V2Al5Ge5 (Cmcm): calculated and measured properties

### Volume
| source | value | notes |
|---|---|---|
| DFT (r2SCAN) | 16.36 Å³/atom | calculated |
| DFT (PBEsol) | 16.17 Å³/atom | calculated |
| DFT (PBE) | 16.73 Å³/atom | calculated |
| measured | 16.61 Å³/atom | 293 K, diffraction |